DFT results

compound	symmetry	theory	remark	n	birefringence Δn	experiment
cubic nickel oxide	Fm$\bar{3}$m, #225	PBE+U	of the electrons alone, at long wavelengths	2.36	0.000	refractive index = 2.37 (293 K), size of the birefringence = 0.003 (at 590 nm, thin layer, single antiferromagnetic domain below Néel temperature, optic axis [111], approximate)
Y3Ga5O12	Ia-3d	r2SCAN0	of the electrons alone, at long wavelengths	1.87	0.000	refractive index = 1.931 (at 696.1 nm, minimum deviation)
tetragonal copper(I) azide	I4$_{1}$/a, #88	DFT (PBE)	of the electrons alone, at long wavelengths	1.92	1.09	-
CaC2-type barium peroxide	-	r2SCAN0	of the electrons alone, at long wavelengths	1.77	0.0774	refractive index = 1.775 (at 589 nm, middle principal value)